Calculated properties

In experiments on GaP (F-43m), the electron mass is 0.25 m_e (n-type, cyclotron mass, B along [100], pulsed-field cyclotron resonance). When wurtzite gallium(III) phosphide (P6₃mc) is calculated with GLLB-SC (remark: doubtful), the electron effective mass m* is 0.19 m_e.
When Ti3Al (P63/mmc) is measured, the formation enthalpy is -100 kJ/mol. We ran rev-vdW-DF2 on Ti3Al (P63/mmc) (remark: doubtful: it includes the strain energy of another functional's geometry) and found that its formation energy is -0.29 eV/atom.
We ran optB88-vdW on beta-cristobalite silicon dioxide (I4̄2d) (-4.5% biaxial strain in the (110) plane) and found that its total energy per atom referenced to zero strain is 16.76 meV atom⁻¹ and its average in-plane normal stress (+ tensile, − compressive) is -4.405 GPa.
Experiment gives Zr (P63/mmc) a volume of 23.28 Å³/atom (diffraction). We ran DFT-PBEsol on α-zirconium and found that its mean atomic volume is 22.5 Å³ per atom.
We ran DFT (LDA) on TiRuNiAl (P4mm) and found that its density of states within about 0.2 eV of the Fermi energy is 0.369 states/eV per atom and its mean Fermi velocity ⟨vF⟩ is 3.893 10⁵ m/s.
When VTaO₄ (I4̄m2) is calculated with DFT-PBEsol, the θD from the mean sound velocity is 406.7 K.
We ran DFT-HSE06 on MgZn2S2Te (P3m1) (on the lattice of CdZn2S2Te) and found that its theoretical band gap Eg is 1.44 eV.
When YGaN₂ (P3m1) (-1% biaxial strain in the (0001) plane) is calculated with DFT-PBEsol (remark: doubtful), the directionally averaged hole effective mass (harmonic mean) is 3.169 m_e.
When ordered In₀.₅Ga₀.₅P₀.₅Sb₀.₅ (P4mm) is calculated with DFT-PBEsol, the bulk modulus B0 is 50 GPa.
Experimentally, RbH (Fm-3m) has an optical gap of 4.91 eV (at an unstated temperature, by optical transmission). We ran revPBE+D3(BJ) on rock salt rubidium hydride (Fm3̄m) and found that its theoretical minimum direct band gap is 3.186 eV.
When palladium (+2.25% biaxial strain in the (001) plane, other dimensions held) is calculated with DFT-r2SCAN, the (ρλ)_ab is 4.584 10⁻¹⁶ Ω m², the (ρλ)_c is 4.670 10⁻¹⁶ Ω m², the total energy per atom referenced to zero strain is 17.07 meV atom⁻¹ and the average in-plane normal stress (+ tensile, − compressive) is 7.431 GPa.
We ran DFT-r2SCAN on NbRuRhAl (P4mm) and found that its (ρλ)_ab is 10.34 10⁻¹⁶ Ω m² and its (ρλ)_c is 12.23 10⁻¹⁶ Ω m².
Experimentally, AlH3 (R-3c) at ambient pressure has an optical gap of 3.72 eV (powder, UV-vis diffuse reflectance absorption edge). We ran DFT-PBE on AlH3 (R-3c) (at 5 GPa) and found that its theoretical band gap Eg is 2.89 eV.
When Al₃PSb₂ (I4̄m2) is calculated with DFT-PBEsol, the directionally averaged hole effective mass (harmonic mean) is 0.209 m_e.
We ran PET-OMAD-S (machine-learned potential) on CaGaGeH (P3m1) and found that its formation energy is -0.49 eV/atom.
When ordered In₀.₅Ga₀.₅N (R3m) (+1.2% uniaxial strain along [0001]) is calculated with PET-OMat-S (machine-learned potential), the Tr(κL)/3 at 300 K is 63.44 W/mK, the 300 K lattice thermal conductivity (LTC) transverse to the c axis is 64.94 W/mK, the lattice thermal conductivity parallel to c (300 K) is 60.44 W/mK and the orientation-averaged phonon thermal conductivity at 300 K for isotopically pure material is 66.61 W/mK.
In experiments on BaCd (Pm-3m), a = 4.215 Å (bcc). When BaCd (Pm-3m) is calculated with DFT-PBEsol, the ρ is 5.816 g/cm³, the mean nearest-neighbour (NN) spacing is 3.591 Å, the cell length a is 4.147 Å and the average Cd-site bond length (8 nearest neighbors) is 3.591 Å.
When ZnGeN2 (R-3m) (+2.4% biaxial strain in the (0001) plane) is calculated with DFT-PBEsol, the εzz (z normal to the (0001) plane) is -1.073 %.
Experimentally, LiCl (Fm-3m) has a highest zone-centre phonon of 201 cm⁻¹ (film, far-infrared transmission). When rock-salt LiCl (Fm-3m) is calculated with DFT-PBEsol (remark: without LO-TO splitting), the highest Γ-point phonon frequency is 207 cm⁻¹.
When CdS (P63mc) at ambient pressure is measured, the thermal conductivity is 0.2 W/(cm K) (300 K). When CdS (greenockite, P63mc) at ambient pressure is measured, the thermal conductivity is 14 W/(m K) (in the basal plane). When CdS (wurtzite, P63mc) at ambient pressure is measured, the thermal conductivity is 0.2 W/(cm K) (along c). We ran PET-OMat-S (machine-learned potential) on hexagonal cadmium(II) sulfide (at 1 GPa) and found that its Tr(κL)/3 at 300 K is 14.30 W/mK, its 300 K lattice thermal conductivity (LTC) transverse to the c axis is 13.74 W/mK, its lattice thermal conductivity parallel to c (300 K) is 15.43 W/mK and its orientation-averaged phonon thermal conductivity at 300 K for isotopically pure material is 15.04 W/mK.
In the lab, unstrained LaTe (NaCl type, Fm-3m) shows a resistivity of 50 μΩ cm. When rock salt lanthanum monotelluride (-1.5% biaxial strain in the (111) plane) is calculated with DFT-r2SCAN, the intrinsic resistivity at 300 K is 27.5 μΩ·cm.
In experiments on GaN (2H, P63mc) at ambient pressure, the band gap is 3.39 eV (300 K). We ran DFT (LDA) on gallium(III) nitride (at 4 GPa) and found that its theoretical minimum direct band gap is 2.105 eV.
When ordered Ta₀.₅Nb₀.₅C (P4/mmm) is calculated with DFT-PBE, the formation energy is -0.65 eV/atom.
We ran DFT-r2SCAN on D022 NbPd3 (I4/mmm) and found that its (ρλ)_ab is 11.54 10⁻¹⁶ Ω m² and its (ρλ)_c is 19.48 10⁻¹⁶ Ω m².